Q: What does r2SCAN give for ordered Y3Sc0.5Ga0.5N4 (space group P2/m) ((001) plane strained biaxially by +2.4%)?
A: The calculated Eg^dir is 0.696 eV.

Task: estimate the GW (G₀W₀@PBE) result for 2H-WSe2.
Answer: calculated Eg^dir 1.987 eV
In experiments on WSe2 (P63/mmc), the smallest direct gap is 1.62 eV (spectroscopic ellipsometry).

Task: estimate the GW (G₀W₀@PBEsol) result for ordered AlP0.5As0.5 (space group P-4m2) (+2% strain along [110], no Poisson relaxation).
Answer: calculated Eg^dir 2.006 eV

Task: estimate the PBE0@PBE result for MgSbSe3 (space group R-3).
Answer: calculated Eg^dir 2.523 eV

Q: What does PBEsol+D3(BJ) give for Sb2SSeI2 (space group Pmn21) (remark: doubtful: the k-points may have missed a band edge, or a crossing of bands)?
A: The calculated Eg^dir is 1.427 eV.

Q: What does r2SCAN give for the potassium sodium selenide K5NaSe3 (space group P-62m)?
A: The calculated Eg^dir is 1.666 eV.

Task: estimate the PBE+D3 result for GaAlSb2 (space group Pmc21).
Answer: calculated Eg^dir 0.524 eV

Task: estimate the HSE06@PBE result for ordered PbZr0.5Hf0.5O3 (space group R3m).
Answer: calculated Eg^dir 4.095 eV

Q: What does PBEsol give for Sn2GeSiO8 (space group Cmmm) (+1.2% uniaxial strain along [001])?
A: The calculated Eg^dir is 1.324 eV.

Task: estimate the PBE0 result for the lithium magnesium zirconium oxide Li2MgZrO4 (space group I-4m2) (under uniaxial strain of +1.6% in the [001] direction).
Answer: calculated Eg^dir 5.713 eV

Q: What does r2SCAN give for ordered Sc0.6Al0.4N (space group R-3m) ((0001) plane strained biaxially by -4.5%)?
A: The calculated Eg^dir is 1.259 eV.

Q: What does HSE06 give for the cesium potassium nickel fluoride CsKNiF6 (space group F-43m) (lattice parameters set to CsRbNiF6 values)?
A: The calculated Eg^dir is 4.420 eV.

Q: What does PBE0 give for the silver copper chloride AgCuCl2 (space group P3m1)?
A: The calculated Eg^dir is 2.754 eV.

Q: What does PBE give for ordered SrZr0.5Ti0.5O3 (space group I4/m)?
A: The calculated Eg^dir is 2.763 eV.

Q: What does PBEsol give for the copper scandium gallium oxide Cu2ScGaO4 (space group P-3m1)?
A: The calculated Eg^dir is 1.324 eV.

Q: What does PBEsol0 give for CaSc2Si2O8 (space group P-3c1) (lattice parameters set to CaGa2Si2O8 values)?
A: The calculated Eg^dir is 7.215 eV.